DFT results

formula & space group & system & experiment & theory & volume [Å³ per atom] \\
\hline
Hg$_7$Se$_6$Te & No. 160 & at p = 0.5 GPa & - & PBEsol & 30 \\
BeCd3SeTe3 & Amm2 & - & - & PET-MAD-S 1.6 (machine-learned potential) & 30 \\
YAgSn & P63mc & +1.2% biaxial strain in the (0001) plane & - & SevenNet-0 (machine-learned potential) & 24 \\
AgAl$_2$S$_4$ (silver aluminum sulfide) & No. 111 & - & - & LDA & 21 \\
Mo-Ru-Co-Ni compound Mo$_4$Ru$_6$CoNi & No. 8 & -0.75% uniaxial strain parallel to [001] & - & PET-OMAD-S (machine-learned potential) & 13 \\
CO$_2$ & No. 60 & at p = 1.5 GPa & CO2 (Pa-3) at ambient pressure: volume 14.82 Å³/atom (150 K, diffraction) & vdW-DF3-opt2 & 13 \\
Mo-Pt-Cd compound MoPt$_2$Cd & No. 123 & - & - & PET-OMat-S (machine-learned potential) & 16 \\
K$_6$H$_2$ClF$_3$ & No. 8 & - & - & r²SCAN & 22 \\